Task: estimate the DFT (PBEsol) result for Gd1 Ge2 Ru2 in I4/mmm (ε_biax = -0.5% in the (001) plane).
Answer: electronic density of states near the Fermi level (within about 0.2 eV) 0.597 states/eV per atom, spin polarization P close to the Fermi level -7.28 %, highest spin moment of any atom 6.802 μB, E_strained − E_unstrained 0.688 meV per atom and avg. in-plane stress (+ = tension) -1.008 GPa

Task: estimate the DFT (PBEsol) result for D022-TiGa3 in I4/mmm.
Answer: electronic density of states near the Fermi level (within about 0.2 eV) 0.371 states/eV per atom and average band velocity magnitude at E_F 5.455 10⁵ m/s

Q: What does MS2 give for ZrVW in Imma?
A: The electronic density of states near the Fermi level (within about 0.2 eV) is 1.147 states/eV per atom.

Task: estimate the DFT (PBEsol) result for Al1 As1 Ga1 N1 in Pmm2 (remark: doubtful).
Answer: electronic density of states near the Fermi level (within about 0.2 eV) 0.160 states/eV per atom

Q: What does DFT (PBEsol) give for rock-salt HfC in Fm-3m?
A: The electronic density of states near the Fermi level (within about 0.2 eV) is 0.144 states/eV per atom, the Hill shear modulus is 193.9 GPa, the modulus of elasticity (Hill average) is 464.2 GPa, the elastic constant C11 is 555.2 GPa, the elastic constant C12 is 105.8 GPa and the elastic constant C44 is 175.6 GPa.
Experimentally, it has a shear modulus of 193 GPa (300 K), a Young's modulus of 424.4 GPa (ceramic, 298 K, sample density 11.94 g/cm3), a C11 of 500 GPa, a C12 of 114 GPa (B1 NaCl, 298 K) and a C44 of 180 GPa (B1 NaCl, 298 K).

Q: What does rVV10 give for Cr1 Nb1 S4 in P-6m2 (ε_biax = -0.5% in the (0001) plane) (remark: doubtful)?
A: The electronic density of states near the Fermi level (within about 0.2 eV) is 0.472 states/eV per atom, the E_strained − E_unstrained is 0.991 meV per atom and the avg. in-plane stress (+ = tension) is -1.357 GPa.

Q: What does DFT (PBEsol) give for C2 Cd3 Te2 Zn3 in Cmm2 (ε_biax = +3.6% in the (001) plane) (remark: doubtful)?
A: The electronic density of states near the Fermi level (within about 0.2 eV) is 0.222 states/eV per atom.

Q: What does AM05 give for Al4 Pd1 Zn1 in I422 (ε_biax = +1.2% in the (100) plane)?
A: The electronic density of states near the Fermi level (within about 0.2 eV) is 0.365 states/eV per atom.

Task: estimate the TPSS result for RbCu4S3 in P4/mmm (+1.8% shear strain between [110] and [001]).
Answer: electronic density of states near the Fermi level (within about 0.2 eV) 0.517 states/eV per atom

Q: What does DFT (r2SCAN) give for Ta2NbMoP4 in P3m1 (+4.5% biaxial strain in the (0001) plane, other dimensions held)?
A: The electronic density of states near the Fermi level (within about 0.2 eV) is 0.303 states/eV per atom, the E_strained − E_unstrained is 74.46 meV per atom and the avg. in-plane stress (+ = tension) is 15.71 GPa.

Q: What does RPBE give for SnGe in Fmmm (+1.5% shear strain between [010] and [100])?
A: The electronic density of states near the Fermi level (within about 0.2 eV) is 0.400 states/eV per atom.

Task: estimate the DFT (PBE) result for La2 Li1 Ni1 Sb4 in P-4m2 (ε_biax = -2% in the (100) plane).
Answer: electronic density of states near the Fermi level (within about 0.2 eV) 0.405 states/eV per atom, E_strained − E_unstrained 7.374 meV per atom and avg. in-plane stress (+ = tension) -2.402 GPa

Q: What does DFT (LDA) give for IrCu2Al in R3m (at 5 GPa)?
A: The electronic density of states near the Fermi level (within about 0.2 eV) is 0.435 states/eV per atom.

Q: What does PBE+D3 give for AlZn in P-6m2?
A: The electronic density of states near the Fermi level (within about 0.2 eV) is 0.349 states/eV per atom and the average band velocity magnitude at E_F is 14.71 10⁵ m/s.

Task: estimate the DFT (PBEsol) result for Ge3 Si2 Sn1 in P3m1 (ε_biax = +3% in the (0001) plane, all other strains zero).
Answer: electronic density of states near the Fermi level (within about 0.2 eV) 0.044 states/eV per atom, E_strained − E_unstrained 20.48 meV per atom and avg. in-plane stress (+ = tension) 4.359 GPa

Q: What does DFT (r2SCAN) give for Mo1 Nb1 S4 in P-6m2 ([1-100] axis strained uniaxially by -1%)?
A: The electronic density of states near the Fermi level (within about 0.2 eV) is 0.413 states/eV per atom.